First-principles data

Li5AgO2S (space group #123), uniaxial strain ∥ [100]: +1.5% by optB88-vdW => calculated smallest direct gap 2.538 eV
Co6TiSiGe5 (space group P6mm), +1.5% uniaxial strain along [0001], other dimensions held by SevenNet-l3i5 (machine-learned potential) => energy relative to the unstrained cell 3.199 meV/atom, uniaxial stress, positive in tension 5.242 GPa
CaAl2ZrO6 (space group #155), under an applied pressure of 4.5 GPa by PBE => hole mass (harmonic mean over directions) 0.972 m_e
K2PtF6 (space group #164) by r2SCAN => static dielectric constant 6.0
PdTe2 (space group #205), under an applied pressure of 3 GPa by PBEsol => volume 23.2 Å³ per atom; vs expt.: PdTe2 (P-3m1) at ambient pressure: volume 23.90 Å³/atom (113 K, diffraction)
SnSi5 (space group #12), under biaxial strain of +3% in the (100) plane by LDA => mean in-plane stress, positive in tension 5.040 GPa
cubic perovskite RbPbBr3, under an applied pressure of 4 GPa by WC => electron effective mass 0.15 electron masses
Cu2ZnSnS4 (space group #82), +3% biaxial (001) strain at constant perpendicular cell length by PBE => energy relative to the unstrained cell 14.89 meV/atom, mean in-plane stress, positive in tension 3.821 GPa
alpha-Si3N4 (space group #159), under biaxial strain of -0.5% in the (11-20) plane by PET-OMAD-S (machine-learned potential) => energy relative to the unstrained cell 0.748 meV/atom, mean in-plane stress, positive in tension -2.259 GPa
MnFe2CoNi8 (space group #123), uniaxial strain ∥ [001]: -4.5% by PET-OMat-S (machine-learned potential) => energy relative to the unstrained cell 10.30 meV/atom, uniaxial stress, positive in tension -6.201 GPa
zinc-blende GaSb (space group F-43m), on the lattice of GaBi by PBE+SOC (remark: without LO-TO splitting) => highest zone-center phonon 177 cm⁻¹; vs expt.: GaSb (F-43m): highest zone-centre phonon 226 cm⁻¹ (by Raman scattering, on a bulk sample)
Li2MnSbO4 (space group #31) by r2SCAN => magnetic moment 0.51 μB per atom
Mo3S5Te, sheet, +0.5% biaxial strain in its plane by PBEsol => mean distance to the nearest neighbour 2.428 Å, height between the outermost atoms 3.486 Å, shortest distance from Te to its first shell of neighbours 2.701 Å, longest distance from Te to its first shell of neighbours 2.701 Å
WTiO4 (space group #44) by PBE (remark: doubtful: it includes the strain energy of another functional's geometry) => formation energy -2.31 eV per atom
SnGeSi4N8 (space group #6) by r2SCAN => calculated smallest direct gap 3.413 eV
VFeP2S6 (space group #5), +2% biaxial (001) strain at constant perpendicular cell length by rVV10 => largest spin moment on one atom 3.023 μB, energy relative to the unstrained cell 7.113 meV/atom, mean in-plane stress, positive in tension 2.813 GPa
Hf3ZrO8 (space group #38), under uniaxial strain of +1.6% in the [100] direction, other dimensions fixed by PBEsol => energy relative to the unstrained cell 3.135 meV/atom, uniaxial stress, positive in tension 5.985 GPa
W3MoS6Se2 (space group #156), uniaxial strain ∥ [11-20]: +3% by GFN1-xTB (tight binding) => volume 17.9 Å³ per atom
CsKZnSe2 (space group #115) by MACE-MPA-0 (machine-learned potential) (remark: without LO-TO splitting) => highest zone-center phonon 141 cm⁻¹
MgCu2SiSe4 (space group #31), under uniaxial strain of -4.5% in the [100] direction, other dimensions fixed by r2SCAN => electron effective mass 0.18 electron masses
Ge8SSe7 (space group #8), uniaxial strain ∥ [010]: -1.5% by rev-vdW-DF2 => volume 23.3 Å³ per atom
InBN2 (space group #156) by rev-vdW-DF2 => density of states within about 0.4 eV of the Fermi level 0.420 states/eV per atom
NbWTe4, atomically thin sheet by revPBE => work function 4.77 eV
VSnS4 (space group #156), under biaxial strain of -1% in the (0001) plane by PET-OMat-S+D3(BJ) (machine-learned potential) => energy relative to the unstrained cell 1.784 meV/atom, mean in-plane stress, positive in tension -1.444 GPa
Sr2RuSnO6 (space group #87), under biaxial strain of -1% in the (100) plane by BLYP (remark: not the ground state) => magnetic moment 0.20 μB per atom
Zn4S3O (space group #156), +2% biaxial (0001) strain at constant perpendicular cell length by PBEsol => calculated smallest direct gap 0.820 eV
rhodochrosite (MnCO3) (space group R-3c) by PBE => volume 10.6 Å³ per atom; vs expt.: volume 10.29 Å³/atom (295 K, diffraction)
KNbO3 (space group Pm-3m) by MACE-MPA-0 (machine-learned potential) => longitudinal speed of sound in a polycrystal 8.107 km/s, transverse speed of sound in a polycrystal 4.757 km/s, elastic Debye temperature 661.7 K
Ba2PbSnF8 (space group P4mm) by PET-MAD-S 1.6+D3(BJ) (machine-learned potential) (remark: without LO-TO splitting) => highest zone-center phonon 475 cm⁻¹
Sn2Ge5C (space group #160) by GFN1-xTB (tight binding) => elastic constant C44 23.26 GPa, Poisson's ratio (Hill average) 0.351, Vickers hardness (empirical estimate) 3.542 GPa, longitudinal speed of sound in a polycrystal 4.265 km/s, transverse speed of sound in a polycrystal 2.043 km/s, elastic Debye temperature 241.8 K
NbVN2 (space group Pmm2), +1.6% biaxial strain in the (001) plane by SevenNet-l3i5 (machine-learned potential) (remark: without LO-TO splitting) => highest zone-center phonon 617 cm⁻¹
GaAl3N4 (space group #115) by MACE-MPA-0+D3(BJ) (machine-learned potential) => volume 10.7 Å³ per atom